Simulation summary

rock-salt SnSe in Fm3̄m by PBE => longitudinal wave speed c_L in a polycrystal 3.866 km/s, v_t (polycrystal) 2.244 km/s, Debye temperature from elastic constants 245.1 K [experimental value: SnSe (Pnma): longitudinal speed of sound 2730 m/s (ultrasonic pulse echo), transverse speed of sound 1.25 km/s (ultrasonic pulse echo); SnSe (orthorhombic Pnma): Debye temperature 206 K (single crystal, calorimetric, heat capacity)]
Ca₃AsBr₃ in Pm3̄m by PET-MAD-S 1.6 (machine-learned potential) => longitudinal wave speed c_L in a polycrystal 4.457 km/s, v_t (polycrystal) 2.678 km/s, Debye temperature from elastic constants 284.7 K
SnPdMgLi in F4̄3m by MACE-MPA-0 (machine-learned potential) => longitudinal wave speed c_L in a polycrystal 4.328 km/s, v_t (polycrystal) 2.313 km/s, Debye temperature from elastic constants 297.8 K
HgPd₃ in Pm3̄m by PET-OMAD-S (machine-learned potential) => longitudinal wave speed c_L in a polycrystal 3.845 km/s, v_t (polycrystal) 1.567 km/s, Debye temperature from elastic constants 211.1 K
PbMg₂ in Fm3̄m by WC => longitudinal wave speed c_L in a polycrystal 3.660 km/s, v_t (polycrystal) 2.115 km/s, Debye temperature from elastic constants 234.5 K [experimental value: Debye temperature 244 K (300 K)]
HgAg₃ in Pm3̄m, on the lattice of Ti3Hg by PET-OMAD-S (machine-learned potential) => longitudinal wave speed c_L in a polycrystal 3.703 km/s, v_t (polycrystal) 1.752 km/s, Debye temperature from elastic constants 228.6 K
LaCo₃B in Pm3̄m by MACE-MPA-0 (machine-learned potential) => longitudinal wave speed c_L in a polycrystal 4.963 km/s, v_t (polycrystal) 2.269 km/s, Debye temperature from elastic constants 321.2 K
antifluorite Rb₂Te by CHGNet 0.3.0 (machine-learned potential) => longitudinal wave speed c_L in a polycrystal 2.079 km/s, v_t (polycrystal) 1.005 km/s, Debye temperature from elastic constants 89.45 K
ordered VNiSn₀.₂₅Si₀.₇₅ in P4̄3m by PET-OMat-S (machine-learned potential) => longitudinal wave speed c_L in a polycrystal 6.400 km/s, v_t (polycrystal) 3.464 km/s, Debye temperature from elastic constants 472.5 K
B2 AlRh in Pm-3m by MACE-MPA-0 (machine-learned potential) => longitudinal wave speed c_L in a polycrystal 6.547 km/s, v_t (polycrystal) 3.606 km/s, Debye temperature from elastic constants 502.4 K
ordered SnSe₀.₇₅S₀.₂₅ in Pm3̄m by PBE => longitudinal wave speed c_L in a polycrystal 3.966 km/s, v_t (polycrystal) 2.245 km/s, Debye temperature from elastic constants 247.5 K
Cu in Fm-3m by PBEsol (remark: doubtful) => longitudinal wave speed c_L in a polycrystal 5.275 km/s, v_t (polycrystal) 2.566 km/s, Debye temperature from elastic constants 383.0 K [experimental value: longitudinal speed of sound 4700 m/s (typical value), transverse speed of sound 2325 m/s (298 K, annealed), Debye temperature 342 K (fcc, 0 K, calorimetric)]
NaCl-type SnS, on the lattice of SnSe by SevenNet-l3i5 (machine-learned potential) => longitudinal wave speed c_L in a polycrystal 3.695 km/s, v_t (polycrystal) 2.108 km/s, Debye temperature from elastic constants 230.2 K [experimental value: unstrained SnS (Pnma): longitudinal speed of sound 3715 m/s (ultrasonic pulse echo), transverse speed of sound 1701 m/s (ultrasonic pulse echo); unstrained SnS (phase not stated): Debye temperature 270 K (80 K)]
Al₃P₂As in Imm2 by PBEsol+D3 => longitudinal wave speed c_L in a polycrystal 7.010 km/s, v_t (polycrystal) 3.894 km/s, Debye temperature from elastic constants 466.4 K
rock-salt InN by GFN1-xTB (tight binding) => longitudinal wave speed c_L in a polycrystal 5.473 km/s, v_t (polycrystal) 3.129 km/s, Debye temperature from elastic constants 426.1 K [experimental value: InN (P63mc): Debye temperature 660 K (298 K)]
ordered Sn₀.₁Si₀.₄Ge₀.₅ in Cm by PBE => longitudinal wave speed c_L in a polycrystal 5.603 km/s, v_t (polycrystal) 3.433 km/s, Debye temperature from elastic constants 393.8 K
AlCuCo in P3m1 by PBEsol => longitudinal wave speed c_L in a polycrystal 5.745 km/s, v_t (polycrystal) 2.940 km/s, Debye temperature from elastic constants 428.7 K
ReO3-type AlF₃ by PET-OMAD-S (machine-learned potential) => longitudinal wave speed c_L in a polycrystal 8.750 km/s, v_t (polycrystal) 5.030 km/s, Debye temperature from elastic constants 730.6 K
SnS₂ in Fd3̄m by PET-MAD-S 1.6 (machine-learned potential) => longitudinal wave speed c_L in a polycrystal 4.457 km/s, v_t (polycrystal) 2.578 km/s, Debye temperature from elastic constants 297.1 K
CaSi₂ in P4₁32 by PET-OMAD-S (machine-learned potential) => longitudinal wave speed c_L in a polycrystal 5.715 km/s, v_t (polycrystal) 2.303 km/s, Debye temperature from elastic constants 281.1 K
GeS in Fm-3m, on the lattice of GeSe by LDA => longitudinal wave speed c_L in a polycrystal 4.993 km/s, v_t (polycrystal) 3.229 km/s, Debye temperature from elastic constants 382.4 K
NiTe2 in Pa-3 by PBE+D3(BJ) => longitudinal wave speed c_L in a polycrystal 4.105 km/s, v_t (polycrystal) 2.124 km/s, Debye temperature from elastic constants 256.3 K
WZ GaAs by r²SCAN => longitudinal wave speed c_L in a polycrystal 5.039 km/s, v_t (polycrystal) 2.972 km/s, Debye temperature from elastic constants 346.0 K [experimental value: GaAs (F-43m): longitudinal speed of sound 5.09 km/s (298 K), transverse speed of sound 3.35 km/s (single crystal, 300 K, piezoelectrically active shear mode), Debye temperature 345 K]
Cd3HgS4 in P-43m by Stillinger-Weber (force field) => longitudinal wave speed c_L in a polycrystal 4.491 km/s, v_t (polycrystal) 2.576 km/s, Debye temperature from elastic constants 291.7 K
lonsdaleite (C) in P6₃/mmc by rev-vdW-DF2 => longitudinal wave speed c_L in a polycrystal 18.00 km/s, v_t (polycrystal) 12.23 km/s, Debye temperature from elastic constants 2221 K [experimental value: C (diamond, Fd-3m): longitudinal speed of sound 18 km/s (293 K), transverse speed of sound 12300 m/s, or 12.3 km/s, Debye temperature 1860 K]
half-Heusler SnAuY in F4̄3m by rev-vdW-DF2 => longitudinal wave speed c_L in a polycrystal 3.974 km/s, v_t (polycrystal) 2.184 km/s, Debye temperature from elastic constants 246.8 K
B2 ZnLa by PET-MAD-S 1.6 (machine-learned potential) => longitudinal wave speed c_L in a polycrystal 3.119 km/s, v_t (polycrystal) 1.518 km/s, Debye temperature from elastic constants 170.9 K
ordered AlP₀.₇₅As₀.₂₅ in Cm by PBEsol => longitudinal wave speed c_L in a polycrystal 7.219 km/s, v_t (polycrystal) 4.025 km/s, Debye temperature from elastic constants 483.4 K
Ag in Fm-3m by EAM (force field) => longitudinal wave speed c_L in a polycrystal 3.708 km/s, v_t (polycrystal) 1.689 km/s, Debye temperature from elastic constants 220.0 K [experimental value: longitudinal speed of sound 3.6 km/s (isotropic), transverse speed of sound 1690 m/s (fcc), Debye temperature 215 K (representative value)]
Ni₂LaPbS₆ in Fm3̄m by PET-OMat-S (machine-learned potential) => longitudinal wave speed c_L in a polycrystal 4.207 km/s, v_t (polycrystal) 1.434 km/s, Debye temperature from elastic constants 182.0 K
MnIrSb in F4̄3m, on the lattice of NiMnSb by CHGNet 0.3.0 (machine-learned potential) => longitudinal wave speed c_L in a polycrystal 4.003 km/s, v_t (polycrystal) 0.764 km/s, Debye temperature from elastic constants 100.5 K
ZrN in Fm3̄m, on the lattice of InN by PET-OMat-S (machine-learned potential) => longitudinal wave speed c_L in a polycrystal 6.844 km/s, v_t (polycrystal) 3.978 km/s, Debye temperature from elastic constants 557.5 K [experimental value: unstrained ZrN (Fm-3m): Debye temperature 515 K (calorimetric)]